compound & symmetry & case & observed & theory & result \\
\hline
RhNi$_{3}$La$_{2}$Ge$_{4}$ & C222, no. 21 & - & - & GAM & DOS within ~0.4 eV of E$_{F}$ 0.676 states/eV per atom \\
Al$_{4}$CuCo$_{3}$ & P2/m, no. 10 & nickel at the copper position, 1 of 4 replaced & - & r2SCAN meta-GGA & DOS within ~0.4 eV of E$_{F}$ 0.487 states/eV per atom \\
MgTb & Pm-3m & - & ordered moment = 7.34 μB (for Tb, 4.2 K, neutron diffraction) & SCAN+rVV10 & DOS within ~0.4 eV of E$_{F}$ 2.489 states/eV per atom; spin polarisation of the electronic states near the Fermi level -63.89 %; largest local spin magnetic moment μ$_{spin}$ 6.055 μ_B \\
CaMg8Y3 & P3m1 & - & - & r2SCAN+rVV10 & DOS within ~0.4 eV of E$_{F}$ 0.858 states/eV per atom \\